{"formula": "FeNi2LiO6", "sg": "R-3, No. 148", "xc": "r2SCAN+U", "volume [Å³/atom]": 10.4}
{"formula": "In2SbTe", "sg": "R-3m", "xc": "DFT (r2SCAN)", "volume [Å³/atom]": 29.0}
{"formula": "RbGeICl2", "sg": "Cm, No. 8", "xc": "r2SCAN+rVV10", "volume [Å³/atom]": 34.7}
{"formula": "Li2Sb", "sg": "Pmmn, No. 59", "xc": "DFT (PBEsol)", "volume [Å³/atom]": 19.0, "experimental value": "Li2Sb (P-62c): volume 19.83 Å³/atom (diffraction)"}
{"formula": "GaTi2N MAX phase", "xc": "DFT (PBEsol)", "volume [Å³/atom]": 12.7}
{"formula": "CsBeCl3", "sg": "Pm-3m", "xc": "r2SCAN+rVV10", "volume [Å³/atom]": 21.9}
{"formula": "ReAuO4", "sg": "P3121, No. 152", "xc": "DFT (r2SCAN)", "volume [Å³/atom]": 17.9}
{"formula": "Ag3K3Sb2", "sg": "R-3m, No. 166", "xc": "DFT (r2SCAN)", "volume [Å³/atom]": 31.1}
{"formula": "Mg4CaSb2Te2", "sg": "P-3m1, No. 164", "xc": "optB86b-vdW", "volume [Å³/atom]": 27.5}
{"formula": "Ga2ZnGeN4", "sg": "Pmn21, No. 31", "xc": "r2SCAN+rVV10", "volume [Å³/atom]": 11.3}
{"formula": "HgPtK2", "sg": "Fm-3m, No. 225", "xc": "DFT (LDA)", "volume [Å³/atom]": 25.8}
{"formula": "Sr3As2O3Te3", "sg": "R3m, No. 160", "xc": "r2SCAN+rVV10", "volume [Å³/atom]": 24.9}
{"formula": "AlLaSr5Si5", "sg": "Amm2, No. 38", "xc": "DFT (r2SCAN)", "volume [Å³/atom]": 28.1}
{"formula": "Pt3Ba8As", "sg": "P-3m1, No. 164", "xc": "DFT (r2SCAN)", "volume [Å³/atom]": 48.1}
{"formula": "Ba2Sr2PdO5", "sg": "Immm", "xc": "DFT (r2SCAN)", "volume [Å³/atom]": 17.6}
{"formula": "ZrTeI", "sg": "P-1", "xc": "r2SCAN+rVV10", "volume [Å³/atom]": 33.0}